Simulation summary

Within GW (G0W0 from PBE), beta-MgCl2 (space group P-3m1) (+1% biaxial strain in the (0001) plane) is found to have a theoretical lowest direct bandgap of 7.979 eV. Experiment gives unstrained MgCl2 (R-3m) a band gap of 7.5 eV (estimated from Cl K X-ray emission and absorption spectra). ordered Mg$_{0.5}$Zn$_{0.5}$O (space group R3m) (-1.2% equibiaxial strain in (0001)) was studied in r²SCAN+D3(BJ)-ATM, where its theoretical lowest direct bandgap equals 2.259 eV. Experiment gives Mg0.5Zn0.5O (alloy, P63mc) a band gap of 4.5 eV (film). ilmenite-type ZnGeO3 (space group R-3) was studied in HSE06@PBE, where its theoretical lowest direct bandgap equals 4.049 eV. Within GW (G0W0 from PBE), Sc2InN3 (space group P-3m1) (+2.4% biaxial strain in the (0001) plane) is found to have a theoretical lowest direct bandgap of 3.139 eV. Within HSE06 hybrid DFT, ScGaO$_{3}$ (space group R3c) is found to have a theoretical lowest direct bandgap of 5.744 eV. ordered Ga$_{0.2}$Al$_{0.8}$Sb (space group Imm2) (-2.25% (010) biaxial strain, out-of-plane dimension fixed) was studied in GGA-PBEsol, where its theoretical lowest direct bandgap equals 0.938 eV. Experimentally, Ga0.2Al0.8Sb (alloy, F-43m) has a band gap of 1.49 eV (300 K, cast ingot, p-type 8.6e17 to 2.8e18 cm-3, optical). TiSi$_{2}$GeO$_{8}$ (space group P$\bar{1}$) (at p = 8 GPa) was studied in PBE0, where its theoretical lowest direct bandgap equals 4.306 eV. R-Nb$_{2}$O$_{5}$ was studied in HSE06@PBE, where its theoretical lowest direct bandgap equals 4.880 eV. Experimentally, Nb2O5 (orthorhombic T-phase, Pbam) has a band gap of 3.42 eV (powder, UV-vis spectroscopy). Within HSE06@PBE, InGa3Al2P6 (space group Pm) (+1.5% uniaxial strain along [010], other dimensions held) is found to have a theoretical lowest direct bandgap of 2.243 eV. K2NaAsCl6 (space group Fm-3m) (at 4 GPa) was studied in GW (G0W0 from PBE), where its theoretical lowest direct bandgap equals 5.115 eV. Within LDA+SOC, Ga$_{3}$P$_{2}$As (space group P3m1) (-1.6% equibiaxial strain in (0001)) is found to have a theoretical lowest direct bandgap of 1.115 eV. Within B3LYP, Sn3Si5 (space group P-43m) (-2.4% uniaxial strain along [111]) (remark: doubtful: the step to a band edge, which was taken from another method's bands, may not hold here) is found to have a theoretical lowest direct bandgap of 1.497 eV. Within HSE06@PBE, orthorhombic MgGeN$_{2}$ is found to have a theoretical lowest direct bandgap of 4.090 eV. Experimentally, MgGeN2 (Pna21) has a band gap of 4.28 eV (film, optical transmittance). MgZn$_{2}$O$_{3}$ (space group P3m1) (P3m1 ordering, 17% unlike pairs) was studied in PBE0@PBE, where its theoretical lowest direct bandgap equals 3.753 eV. Measurements on MgZn2O3 (alloy, P63mc) find a band gap of 3.99 eV (film, optical transmission). Hf3Si3N8 (space group P-6) was studied in GGA-PBEsol, where its theoretical lowest direct bandgap equals 2.310 eV. ordered Ge$_{0.5}$Si$_{0.5}$O$_{2}$ (space group P$\bar{3}$m1) was studied in HSE06@PBE, where its theoretical lowest direct bandgap equals 5.617 eV. CsKGe$_{2}$Cl$_{6}$ (space group P4/mmm) was studied in PBEsol+D3(BJ), where its theoretical lowest direct bandgap equals 0.496 eV. A sheet of Al2SeS was studied in DFT-LDA, where its theoretical lowest direct bandgap equals 2.643 eV. Within PBE0@PBE, Ga$_{2}$AlAsSb$_{2}$ (space group Imm2) is found to have a theoretical lowest direct bandgap of 1.493 eV. ordered InP$_{0.5}$Sb$_{0.5}$ (space group P$\bar{4}$m2) (cell parameters taken from In$_{2}$PAs) was studied in HSE06 hybrid DFT, where its theoretical lowest direct bandgap equals 0.486 eV. LiAlBr4 (lithium tetrabromoaluminate) (space group Cmmm, No. 65) was studied in DFT-LDA, where its theoretical lowest direct bandgap equals 2.282 eV. Within r2SCAN meta-GGA, HgZn3S4 (space group P3m1) (+1.12% shear strain between [1-100] and [11-20]) is found to have a theoretical lowest direct bandgap of 1.146 eV. Within GGA-PBE, Cd$_{5}$HgS$_{6}$ (space group P3m1) is found to have a theoretical lowest direct bandgap of 0.737 eV. rock-salt PbTe (space group Fm-3m) (+2.4% uniaxial strain along [001]) was studied in GW (G0W0 from PBE), where its theoretical lowest direct bandgap equals 1.064 eV. As measured, unstrained PbTe (rocksalt, Fm-3m) has a smallest direct gap of 0.32 eV (300 K).